First-principles data

formula & space group & case & theory & volume [Å³ per atom] & measured \\
\hline
Mg3AgCu2 & P4/mmm & - & PET-OMAD-S (machine-learned potential) & 15.9 & - \\
rhombohedral Ta2CoNi3 & #166 & - & vdW-DF-C09 & 12.4 & - \\
LiLaTe2 & P3m1 & - & PET-OMat-S (machine-learned potential) & 35.0 & - \\
tetragonal V8Au & #139 & (001) biaxial strain, ε = +1% & HSE12 & 13.5 & - \\
Mn3CoRu5Bi3 & Imm2 & - & r²SCAN & 15.7 & - \\
SnGeSTe & R3m & - & PBEsol & 25.0 & - \\
CsK2AsO4 & I-42m & at 5 GPa & vdW-DF3-opt2 & 17.9 & - \\
hexagonal SrPtZn & #187 & - & vdW-DF-C09 & 23.0 & - \\
Nb3B4 & Immm & -2.4% biaxial strain in the (100) plane & optB88-vdW & 10.2 & unstrained Nb3B4 (Immm): volume 10.97 Å³/atom (diffraction) \\
Ba4AsSe2Cl & P2/m & - & r²SCAN & 36.6 & - \\
Li2TlAlSe4 & I-4 & -2% biaxial strain in the (001) plane & PBEsol & 24.4 & - \\
monoclinic VAu4 & #12 & - & HSE06 & 17.2 & - \\
monoclinic Ba2Pd2Ag & #12 & - & r²SCAN & 26.8 & - \\
tetragonal Mg2YCu2 & #139 & - & r2SCAN+rVV10 & 19.3 & - \\
Mo3Ag & P2/m & - & PBEsol & 15.6 & - \\
rock-salt InSe & - & under uniaxial strain of +3% in the [001] direction & r2SCAN-L & 25.8 & - \\
WTaNb2C2 & P3m1 & - & PET-OMAD-S (machine-learned potential) & 13.4 & - \\
Ruddlesden-Popper Ba2ZrO4 & I4/mmm & - & WC & 16.7 & volume 17.16 Å³/atom (diffraction) \\
SnPb5Te6 & P-31m & - & LDA & 32.8 & - \\
tetragonal MgLi4P2 & #136 & - & HSE06 & 14.9 & - \\
CH5NO2 & Pc & at 4 GPa & rVV10 & 7.4 & - \\
monoclinic Zr3S3Se2Te & #8 & (001) biaxial strain, ε = +1.5% & r2SCAN+D3(BJ) & 26.0 & - \\
TaVSi2P2 & P4mm & - & PBEsol & 13.9 & - \\
rhombohedral Ba3Bi2Se6 & #166 & - & r2SCAN+rVV10 & 32.5 & - \\